{"formula": "ordered BeS0.5Se0.5", "sg": "P-4m2", "case": "ε_biax = +1% in the (100) plane", "xc": "DFT-r2SCAN", "volume [Å³ per atom]": 16.1}
{"formula": "SrO2", "sg": "Cmcm", "xc": "DFT-HSE06", "volume [Å³ per atom]": 17.5, "lab value": "SrO2 (I4/mmm): volume = 13.76 Å³/atom (diffraction)"}
{"formula": "TiSnO4", "sg": "Cmmm", "xc": "DFT-r2SCAN", "volume [Å³ per atom]": 11.3}
{"formula": "SbGaO3", "sg": "Pcca", "xc": "DFT-r2SCAN", "volume [Å³ per atom]": 13.4}
{"formula": "Ba2HgIn", "sg": "Fm-3m", "xc": "PET-OMAD-S (machine-learned potential)", "volume [Å³ per atom]": 35.8}
{"formula": "Rb2AuBr", "sg": "R-3m", "xc": "DFT (LDA)", "volume [Å³ per atom]": 37.4}
{"formula": "La2Y2O4TeSe", "sg": "Amm2", "case": "ε_biax = -1% in the (001) plane", "xc": "DFT-PBEsol", "volume [Å³ per atom]": 19.1}
{"formula": "MgHg6Te7", "sg": "R3m", "case": "uniaxial strain ∥ [0001]: +0.8%", "xc": "PET-MAD-S 1.6+D3(BJ) (machine-learned potential)", "volume [Å³ per atom]": 34.7}
{"formula": "MoRu2Si", "sg": "P4/mmm", "xc": "PET-MAD-S 1.6 (machine-learned potential)", "volume [Å³ per atom]": 13.4}
{"formula": "GeSc4STe6", "sg": "P-3m1", "xc": "DFT (LDA)", "volume [Å³ per atom]": 26.0}
{"formula": "Ca2ZnAsSb", "sg": "Cmc2_1", "xc": "DFT-r2SCAN", "volume [Å³ per atom]": 26.1}
{"formula": "BeHg2Zn2Se5", "sg": "I-4m2", "xc": "DFT-PBEsol", "volume [Å³ per atom]": 23.6}
{"formula": "KNaAg2C4N4", "sg": "P2/m", "case": "at 2 GPa", "xc": "PET-OMat-S (machine-learned potential)", "volume [Å³ per atom]": 18.3}
{"formula": "BaIn2", "sg": "Imma", "case": "ε_biax = +0.75% in the (001) plane", "xc": "MACE-MPA-0 (machine-learned potential)", "volume [Å³ per atom]": 33.3}
{"formula": "Hf2ZrAlC4", "sg": "Pmmm", "xc": "DFT-PBEsol", "volume [Å³ per atom]": 11.9}
{"formula": "Hf4CuGeC2", "sg": "P-6m2", "xc": "DFT-r2SCAN", "volume [Å³ per atom]": 15.6}